Compound & Symmetry & Case & Method & Remark & Result & experiment \\
\hline
MgCd$_3$S$_4$ & P$\bar{4}$3m, No. 215 & - & PBEsol & - & minimum optical phonon frequency ω$_{min}$ at the Γ point (imaginary modes negative) 52.88 cm⁻¹ & - \\
Si$_4$S$_7$O & P1, No. 1 & - & HSE06 & - & a 5.721 Å; cell parameter along the b axis 5.736 Å; c lattice constant 7.970 Å; ρ 2.245 g/cm³; avg. NN distance r$_{NN}$ 1.994 Å; minimum first-shell distance around O 1.622 Å & - \\
RbTlO & R3m, No. 160 & - & HSE06 & doubtful & directionally averaged hole effective mass (harmonic mean) 2.141 mₑ & - \\
La$_2$Ag$_2$ZnHgGa$_4$ & C222, No. 21 & - & HSE06 & - & density of states within about 0.2 eV of the Fermi energy 0.301 states/eV per atom & - \\
NiPt$_2$Rh & P4/mmm, No. 123 & - & MACE-MPA-0 (machine-learned potential) & - & atomic volume 14.3 Å³/atom & - \\
VRuO$_4$ & Cmmm, No. 65 & constrained to the TaRuO$_4$ lattice & mBEEF & - & magnetization M 0.48 μB per atom & - \\
CdHgIn$_2$F$_{10}$ & P$\bar{1}$, No. 2 & constrained to the ZnHgIn$_2$F$_{10}$ lattice & PBEsol & - & avg. NN distance r$_{NN}$ 2.067 Å; average of the 6 shortest interatomic distances from the Cd site 2.192 Å & - \\
NaK$_2$AlF$_6$ & Fm$\bar{3}$m, No. 225 & - & r2SCAN & - & calculated smallest direct gap 8.189 eV & - \\
Ti$_4$Zn & I4/mmm, No. 139 & - & PBEsol & - & ρλ perpendicular to the c-axis 8.143 10⁻¹⁶ Ω m²; ρλ along the c-axis 20.35 10⁻¹⁶ Ω m²; Poisson's ratio (Hill) 0.336; longitudinal acoustic velocity (polycrystalline average) 5.698 km s⁻¹; transverse wave speed c$_T$ in a polycrystalline solid 2.834 km s⁻¹; θ$_D$ from the mean sound velocity 375.8 K & - \\
Ta$_5$MoN$_6$ & P$\bar{6}$, No. 174 & - & r2SCAN & - & ρ 13.30 g/cm³; avg. NN distance r$_{NN}$ 2.074 Å; a 5.194 Å; c lattice constant 5.796 Å; average of the 6 shortest interatomic distances from the Mo site 2.160 Å & - \\
Ti$_4$MoAl & P4/mmm, No. 123 & - & PET-MAD-S 1.6 (machine-learned potential) & - & enthalpy of formation -0.18 eV/atom & - \\
Sc4In3GaO12 & P-1 & - & optB88-vdW & - & calculated bandgap 3.21 eV & - \\
silver (Ag) & - & uniaxial strain ∥ [110]: +2% & WC & - & atomic volume 17.0 Å³/atom & unstrained Ag (Fm-3m): volume 17.06 Å³/atom (diffraction) \\
Ca$_2$Pt$_3$Si & R$\bar{3}$m, No. 166 & - & HSE06 & - & elastic constant C$_{33}$ 242.5 GPa; elastic constant C$_{44}$ 29.55 GPa; Poisson's ratio (Hill) 0.321; longitudinal acoustic velocity (polycrystalline average) 4.355 km s⁻¹; transverse wave speed c$_T$ in a polycrystalline solid 2.235 km s⁻¹; θ$_D$ from the mean sound velocity 284.5 K & - \\
VNbMoP3 & R3 & -0.8% biaxial strain in the (0001) plane & SevenNet-0 (machine-learned potential) & - & atomic volume 14.6 Å³/atom & - \\
Ba$_5$Se$_4$Te & Immm, No. 71 & - & HSE06 & doubtful & CBM effective mass 0.41 mₑ & - \\